DFT results

Crystal & Space group & Functional & Volume [A^3/atom] & experiment \\
\hline
orthorhombic Ca2Ge & - & r2SCAN+rVV10 & 27 & Ca2Ge (P63mc): volume 31.39 Å³/atom (diffraction) \\
Mg2CdO3 & Cmc21 & DFT-HSE06 & 13 & - \\